Calculated properties

Within DFT (PBE), Cu2ScAlO4 (space group C2/m, No. 12) (+1% uniaxial strain along [010], other dimensions held) (remark: doubtful) is found to have a hole effective mass mh* harmonically averaged over directions of 5.990 m_0.
Tl2CdGeTe4 (space group I-42m, No. 121) (+2% uniaxial strain along [001]) was studied in DFT (PBEsol) (remark: doubtful), where its lowest zone-center optical phonon frequency (negative if imaginary) equals -45.68 1/cm.
Within MACE-MPA-0 (machine-learned potential), Zr3O (space group P6322) (+1.5% biaxial strain in the (10-10) plane) is found to have a strain-induced change in total energy of 5.543 meV/atom and an average in-plane normal stress (+ tensile, − compressive) of 3.190 GPa.
CsCl-type CsAu (space group Pm-3m) (+1.2% uniaxial strain along [001]) was studied in DFT (PBE), where its volume equals 42.0 Å³ per atom. Experimentally, unstrained CsAu (Pm-3m) has a volume of 38.60 Å³/atom (293 K, diffraction).
Ti6Fe7Al16 (space group Immm) was studied in DFT (PBE), where its computed k-mesh bandgap (can be wider than the actual bandgap, values under 0.1 eV given as 0) equals 0.00 eV.
Within PBE0@PBE, zinc blende GaP (space group F-43m, No. 216) (+1% uniaxial strain along [110]) is found to have a computed band gap of 2.81 eV. When unstrained GaP (F-43m) is measured, the band gap is 2.26 eV (300 K).
TlAlZr2O6 (space group Amm2, No. 38) was studied in HSE06@PBE, where its computed minimum vertical band gap equals 4.164 eV.
Within DFT (LDA), B2 CuZr is found to have a unit-cell edge length a of 3.192 angstrom, a crystallographic density Dx of 7.902 g cm⁻³, a ⟨dNN⟩ of 2.764 angstrom, a minimum first-shell coordination distance d_min of Cu of 2.764 angstrom and a first-shell Cu bond distance (max.) of 2.764 angstrom. Experimentally, it has a = 3.256 Å (reference value quoted for comparison with XRD). Experimentally, CuZr (amorphous) has a density of 7.3 g/cm³ (melt-spun metallic glass ribbon).
Within DFT (PBEsol), TaNbRu6 (space group P4/mmm, No. 123) (-1.5% biaxial strain in the (100) plane) is found to have a volume of 14.1 Å³ per atom.
hexagonal MoSi2 was studied in SevenNet-l3i5 (machine-learned potential) (remark: without LO-TO splitting), where its maximum zone-center phonon frequency (no LO-TO splitting) equals 329 1/cm. In the lab, MoSi2 (I4/mmm) shows a highest zone-centre phonon of 440 cm⁻¹ (Raman scattering).
Within DFT (LDA), LiRuIn2 (space group Fm-3m, No. 225) (+1.5% biaxial strain in the (110) plane) is found to have a volume of 16.5 Å³ per atom. As measured, unstrained LiRuIn2 (Fm-3m) has a volume of 16.69 Å³/atom (diffraction).
24R-SiC (space group R3m) (-1.5% biaxial strain in the (0001) plane, other dimensions held) was studied in GFN1-xTB (tight binding), where its computed minimum vertical band gap equals 2.827 eV. Experiment gives unstrained SiC (3C, F-43m) a smallest direct gap of 6.0 eV (298 K).
Within DFT (PBEsol), Cu2CdWO4 (space group I4mm, No. 107) is found to have a volume of 15.9 Å³ per atom.
Within DFT (PBE), Al2B3N5 (space group Cm) (-4.5% biaxial strain in the (001) plane, other dimensions held) is found to have a computed minimum vertical band gap of 2.873 eV.
Sn2SiGeO8 (space group P1) (+1.6% biaxial strain in the (010) plane) was studied in DFT (r2SCAN), where its volume equals 18.5 Å³ per atom.
Within DFT (PBE), Ni2In-type Cu2In is found to have a mean density of states in a window of roughly ±0.2 eV centred on EF of 0.183 states/eV per atom.